First-principles data

According to DFT (r2SCAN), CuAl2 in I4/mmm has a bulk modulus of 111 GPa. As measured, CuAl2 (I4/mcm) has a bulk modulus of 117 GPa (powder, equation of state fit).
At the PET-OMat-S (machine-learned potential) level, InGaAlSb3 in P3m1 shows a volume of 32 Å³/atom.
According to DFT (r2SCAN), Fe3O4 in Fd-3m (remark: not the ground state) has a density of states within about 0.4 eV of the Fermi level of 1.091 states/eV per atom, a spin polarisation near the Fermi level of 2.13 % and a largest spin moment on one atom of 3.756 μB. When Fe3O4 (Fd-3m) is measured, the ordered moment is 3.6 μB (single crystal, for Fe, 298 K, B (octahedral) site, possibly 1.2% Ti, room temperature uncertain).
According to MACE-MPA-0 (machine-learned potential), La2Ag4TlCd in P4/mmm has an elastic constant C44 of 15.40 GPa, a Poisson's ratio (Hill average) of 0.386, a longitudinal speed of sound in a polycrystal of 2.865 km/s, a transverse speed of sound in a polycrystal of 1.236 km/s and an elastic Debye temperature of 143.0 K.
According to DFT (PBEsol), Ba2ZrTiO6 in P4/mmm (at 4 GPa) has a mean electron mass of 0.59 m_e.
At the DFT (PBE) level, TaNiGeSi in Pmn2_1 (remark: doubtful: it includes the strain energy of another functional's geometry) shows an energy of formation of -0.2 eV/atom.
According to DFT (PBEsol), ZrSiC2 in P3m1 has a calculated smallest direct gap of 0.935 eV.
According to DFT (r2SCAN), CsRbPtI6 in F-43m (under biaxial strain of -2.4% in the (111) plane, other dimensions fixed) has an energy relative to the unstrained cell of 4.936 meV/atom and a mean in-plane stress, positive in tension of -0.833 GPa.
At the DFT (PBEsol) level, ScGe2SbTe5 in P3m1 (remark: doubtful) shows a mean electron mass of 0.25 m_e.
According to DFT (LDA), Al2GaBAs4 in P-42m (+2.4% biaxial strain in the (001) plane) has a hole mass (harmonic mean over directions) of 0.150 m_e, an energy relative to the unstrained cell of 9.410 meV/atom and a mean in-plane stress, positive in tension of 3.118 GPa.
At the SCAN level, InSbTe3 in Immm (at a pressure of 4 GPa) (remark: doubtful) shows a density of states within about 0.2 eV of the Fermi level of 0.336 states/eV per atom.
At the DFT (r2SCAN) level, Sc2GaAlS6 in Cm shows a mean electron mass of 0.43 m_e.
At the optB88-vdW level, SrC2N2Te2 in C2/c (remark: doubtful: it includes the strain energy of another functional's geometry) shows an energy of formation of -0.2 eV/atom.
According to DFT (r2SCAN), a sheet of WReS3Se has a mean distance to the nearest neighbour of 2.409 Å, a height between the outermost atoms of 3.228 Å, a lattice constant a of 3.314 Å, a lattice constant b of 5.537 Å and a mean distance from the Re site to its 6 nearest neighbours of 2.413 Å.
According to DFT (PBE), ZrTi3O8 in C222 (+1.5% [010] uniaxial strain, lateral dimensions fixed) has a mean electron mass of 0.71 m_e.
According to DFT (PBEsol), SrCdZnAs2 in P3m1 (+3% biaxial strain in the (0001) plane) has a volume of 24 Å³/atom.